DFT results

compound & space group & system & functional & remark & result & expt. \\
\hline
tetragonal HgCd$_4$Te$_5$ & No. 82 & - & LAK & - & mean electron effective mass 0.08 electron masses & - \\
orthorhombic LaZrNO$_2$ & No. 51 & - & DFT (PBE) & - & formation energy -2.62 eV per atom & - \\
CdZnSSe & P3m1 & -2.4% uniaxial strain along [0001] & HSE06@PBE & - & computed band gap 2.41 eV & Cd0.5Zn0.5S0.5Se0.5 (wurtzite, P63mc): band gap 2.45 eV (film, 300 K, optical transmission) \\
orthorhombic WLi & No. 51 & - & DFT (PBE) & - & formation energy 0.63 eV per atom & - \\
rhombohedral In$_2$PSb & No. 166 & - & revPBE+D3(BJ) & doubtful: it includes the strain energy of another functional's geometry & formation energy 0.02 eV per atom & - \\
KYSn2O6 & Amm2 & started as Amm2 & SCAN & - & volume 13.2 Å³ per atom & - \\
hexagonal B$_6$N$_5$P & No. 187 & pressurized to 2 GPa & PBE0 & - & computed band gap 0.91 eV & - \\
tetragonal Sr$_2$HfSnO$_6$ & No. 87 & - & DFT (PBEsol) & - & volume 13.4 Å³ per atom & - \\
TiSi3Ge4 & P-43m & - & GFN1-xTB (tight binding) & doubtful: the gap is so narrow that the bands may be inverted & hole mass (harmonic mean over directions) 2.012 m_e & - \\
monoclinic ZrSi$_5$Ge$_6$ & No. 8 & - & SevenNet-l3i5 (machine-learned potential) & - & bulk modulus 66 GPa & - \\
cubic Y$_3$InO & No. 221 & - & DFT (PBEsol) & - & density of states within about 0.2 eV of the Fermi level 0.550 states/eV per atom; shear modulus (Hill average) 52.98 GPa; Young's modulus (Hill average) 132.8 GPa; elastic constant C11 160.9 GPa; elastic constant C12 54.17 GPa; elastic constant C44 52.72 GPa & - \\
tetragonal Zn$_3$Sb$_2$ & No. 137 & - & DFT (PBE) & - & volume 25.7 Å³ per atom & - \\
Pt2Mo-type VNi$_2$ & No. 71 & (010)-plane biaxial strain: -0.75% & DFT (PBEsol) & - & density of states within about 0.2 eV of the Fermi level 0.841 states/eV per atom; mean Fermi velocity 3.594 10⁵ m/s; energy relative to the unstrained cell 0.903 meV/atom; mean in-plane stress, positive in tension -1.709 GPa & - \\
monoclinic Fe$_3$PdNi$_2$ & No. 12 & - & EAM (force field) & - & bulk modulus 148 GPa & - \\
Hg2Mg3S2Se3 & R3m & - & PET-OMat-S (machine-learned potential) & - & volume 26.9 Å³ per atom & - \\
monoclinic CdMn$_5$Se$_6$ & No. 12 & - & DFT (PBE) & not the ground state & net magnetic moment 1.90 μB per atom & - \\
CaNi4S8 & R-3m & - & DFT (PBE) & not the ground state & computed band gap 0.00 eV & - \\
orthorhombic Hg$_4$SeTe$_2$S & No. 39 & (001)-plane biaxial strain: -1.5% & DFT (PBEsol) & - & volume 30.5 Å³ per atom & - \\
trigonal Ga$_2$AsSb & No. 156 & - & DFT (PBE) & - & density 5.179 g/cm³; mean distance to the nearest neighbour 2.553 Å; lattice constant a 4.226 Å; lattice constant c 6.968 Å; mean distance from the Ga site to its 4 nearest neighbours 2.598 Å & - \\
FeCrO$_4$ & - & two-dimensional crystal & PBE+U & doubtful & work function 7.55 eV & - \\
BiSbSe2Te & - & sheet & HSE06 hybrid DFT & doubtful & electron affinity 4.56 eV & - \\
rhombohedral YAl$_3$O$_6$ & No. 146 & - & HSE06@PBE & - & computed smallest direct gap 6.935 eV & - \\
orthorhombic Cu$_3$Co & No. 65 & - & SevenNet-l3i5 (machine-learned potential) & without LO-TO splitting & highest zone-center phonon frequency 302 cm⁻¹ & - \\
trigonal MgCdS$_2$ & No. 156 & - & CHGNet 0.3.0 (machine-learned potential) & - & volume 24.7 Å³ per atom & - \\